Within DFT (PBE), Cd2HfZrO6 (R3) is found to have a longitudinal sound speed in the polycrystalline material of 5.118 km/s, a speed of sound (shear waves, polycrystal) of 2.344 km/s and a Debye temperature ΘD from the average sound velocity of 329.3 K. dicopper antimonide (P4/nmm) was studied in DFT (PBEsol), where its D(E) averaged from about 0.2 eV below to about 0.2 eV above EF equals 0.292 states/eV per atom. the CdHgSSe (11-20) surface (R3m) (d_slab = 8.6 Å) was studied in DFT (r2SCAN), where its average nearest-neighbor distance equals 2.535 Å, its geometric slab thickness excluding atomic radii equals 7.146 Å and its shortest interatomic distance equals 2.489 Å. Within DFT (PBEsol), the Mg2SnSiN4 (100) surface (I-4) (d_slab = 9.4 Å) is found to have an ionisation energy of 5.2 eV. Within DFT (PBE), cubic scandium(III) fluoride is found to have a mean atomic volume of 17 Å³ per atom. In experiments on it, the volume is 16.15 Å³/atom (300 K, diffraction). the SnGeO4 (100) surface (Cmmm) (d_slab = 6.5 Å) was studied in hybrid DFT (HSE06), where its electron affinity (EA) equals 6.7 eV. Within DFT (PBE), a (010)-oriented surface of strontium vanadium nitride SrVN2 (P2_1/c) (d_slab = 11.0 Å) (remark: doubtful: it includes the strain energy of another functional's geometry) is found to have a specific surface energy of 1.4 J/m2. Within revPBE+D3(BJ), a (11-20)-oriented surface of magnesium cadmium zinc sulfide MgCdZn3S5 (R3m) (d_slab = 5.8 Å) is found to have an electron affinity (EA) of 2.9 eV. A neutral I vacancy in BaScO2I (Cmcm) (supercell size: 30 atoms) was studied in DFT (PBEsol), where its avg. 1NN radial relaxation around the defect (+ outward, − inward) equals -0.020 Å and its maximum displacement of a host atom from its unrelaxed position equals 0.156 Å. Within hybrid DFT (HSE06), Si substituting for Ga in GaP (P3m1) (under +0.75% of biaxial strain in the (0001) plane, 1 in 18) (remark: doubtful) is found to have a total spin magnetic moment of the cell of 1 Bohr magnetons. Within r2SCAN+SOC, As substituting for Ge (5-fold site) in lanthanum iridium germanide LaIrGe3 (I4mm) (sublattice concentration 1/15) is found to have a D(E) averaged from about 0.4 eV below to about 0.4 eV above EF of 0.291 states/eV per atom. A neutral Bi vacancy in a sheet of BiInBr6 (under +2.4% of biaxial strain in its plane, 32-atom cell) was studied in DFT (PBEsol), where its electron affinity (EA) equals 6.1 eV. Within LDA (VWN), a sheet of WSTe is found to have a computed band gap of 1.2 eV. Within DFT (PBE), a (100)-oriented surface of titanium vanadium oxide TiVO4 (Cmmm) (d_slab = 9.7 Å) is found to have a D(E) averaged from about 0.2 eV below to about 0.2 eV above EF of 0.322 states/eV per atom, a DOS spin polarization near EF of 97.90 % and a maximum atom-resolved spin moment of 0.971 Bohr magnetons. WNbSe2Te2 (P3m1) was studied in r2SCAN+rVV10+SOC, where its computed band gap equals 0.0 eV. Within SevenNet-0 (machine-learned potential), Sc4In2O9 (Cm) is found to have a mean atomic volume of 12 Å³ per atom. Within PBE+D3, a sheet of BiSbTe3 (P2/m) (number of layers: 2) is found to have a harmonic mean of the directional hole effective masses of 0.257 m₀. Within rVV10, a neutral S vacancy (site 2 of 3) in Mo2S3Te (P3m1) (24-atom simulation cell, with respect to the elemental phases) is found to have an energy of formation of 3.3 eV. the intermetallic MoRu (11-20) surface (P-6m2) (d_slab = 5.5 Å) was studied in DFT (PBEsol), where its specific surface energy equals 3.0 J/m2. Within DFT (PBE), Nb2SbO7F (Amm2) is found to have a mean Nb–neighbor distance (6 nearest neighbors) of 2.014 Å. A neutral Pb vacancy in B1 lead monotelluride (supercell size: 32 atoms) was studied in revPBE (remark: doubtful), where its total spin magnetic moment of the cell equals 0.286 Bohr magnetons and its maximum atom-resolved spin moment equals 0.019 Bohr magnetons. Neutral Nb on the Mo site in niobium molybdenum nitride NbMoN2 (Pmm2) (32-atom simulation cell, with respect to the elemental phases) was studied in DFT (PBEsol) (remark: doubtful: it includes the strain energy of another functional's geometry), where its energy of formation equals -1.6 eV. the chalcopyrite copper thiogallate (110) surface (I-42d) (d_slab = 3.8 Å) was studied in PET-OMat-S (machine-learned potential), where its specific surface energy equals 0.3 J/m2. A neutral Ti vacancy in Zr3TiN4 (P4/mmm) (under +0.75% of biaxial strain in the (001) plane, 32-atom cell, from the pure elements) was studied in PET-MAD-S 1.6 (machine-learned potential), where its energy of formation equals 2.3 eV.